Simulation summary

| Formula | Space group | System | Theory | Bulk modulus K [GPa] | observed |
|---|---|---|---|---|---|
| CdZn3O4 (cadmium zinc oxide) | P-43m | - | MACE-MPA-0 (machine-learned potential) | 116 | - |
| Zr-Nb compound ZrNb | Cmmm | - | r2SCAN | 125 | - |
| germanium monosulfide (GeS) | Fm-3m | on the lattice of GeSe | rev-vdW-DF2 | 38 | unstrained GeS (alpha-SnS type, Pnma): bulk modulus = 40.7 GPa |
| Pt-Ni-Al compound PtNi3Al4 | Pm | - | PET-OMat-S (machine-learned potential) | 154 | - |
| TaInO2 | P-6m2 | - | PW91 | 104 | - |
| As | Pm-3m | - | LDA | 94 | As (R-3m): bulk modulus = 41.2 GPa (single crystal, single-crystal X-ray diffraction in helium at room temperature) |
| Ta | Im-3m | - | PBE+rVV10L | 201 | bulk modulus = 196.1 GPa (300 K, from single-crystal elastic constants) |
| Ga4P3Sb | Amm2 | - | LDA | 76 | - |
| CrTi6C4Si | P-6m2 | - | PET-OMat-S (machine-learned potential) | 200 | - |
| HfWCSn | R3m | - | MACE-MPA-0 (machine-learned potential) | 152 | - |
| diamond cubic tin | - | - | PBE | 36 | bulk modulus = 42.6 GPa (α (diamond cubic)) |
| wurtzite indium arsenide | P63mc | - | AM05 | 53 | InAs (F-43m): bulk modulus = 58 GPa |
| In2ScAl2N5 (indium scandium aluminum nitride) | R3m | - | PET-OMat-S (machine-learned potential) | 144 | - |
| In3GaSe4 (indium gallium selenide) | P3m1 | - | PBE+D3(BJ) | 27 | - |
| Al2PAs | R3m | - | PBE | 75 | - |
| B1 indium nitride | - | - | PBE | 156 | bulk modulus = 163 GPa (rock-salt, high-pressure phase, zero-pressure value, energy-dispersive XRD) |
| TiSiO4 | P2 | - | MACE-MPA-0+D3(BJ) (machine-learned potential) | 26 | - |
| SnGe2 (tin germanide) | P6/mmm | - | LDA | 68 | - |
| Ga6N3AsP2 | P31m | - | PET-OMat-S (machine-learned potential) | 93 | - |
| wurtzite lanthanum nitride | - | - | r2SCAN | 89 | LaN (Fm-3m): bulk modulus = 135.5 GPa (powder, high-pressure XRD) |
| NbN | I41md | - | r2SCAN | 332 | NbN (hexagonal epsilon-NbN, P63/mmc): bulk modulus = 373.3 GPa (ceramic, 300 K, ultrasonic interferometry) |
| gallium antimonide (GaSb) | P63mc | on the lattice of InSb | PBEsol | 17 | unstrained GaSb (zincblende, F-43m): bulk modulus = 57 GPa |
| tungsten triselenide (WSe3) | Pm-3m | - | LDA | 88 | - |
| In4Ga3AlN8 (indium gallium aluminum nitride) | Pm | - | GFN1-xTB (tight binding) | 87 | - |
| ScGaO3 (scandium gallium oxide) | R3c | - | PBEsol | 188 | - |
| In2Ga2NAs3 | Pm | - | PBEsol | 71 | - |
| niobium diboride (NbB2) | P6/mmm | on the lattice of VB2 | PET-MAD-S 1.6 (machine-learned potential) | 545 | - |
| In4PAs3 | Pm | - | PET-OMAD-S (machine-learned potential) | 56 | - |
| Ga4Sb3P | P-43m | - | WC | 55 | - |
| Zr2HfCN2 | P3m1 | - | PET-OMAD-S (machine-learned potential) | 233 | - |
| ZrTaWC3 (zirconium tantalum tungsten carbide) | P-3m1 | P-3m1 order with 33% unlike pairs | PET-MAD-S 1.6 (machine-learned potential) | 263 | - |
| Pb2SeTe | R-3m | - | SevenNet-0 (machine-learned potential) | 42 | - |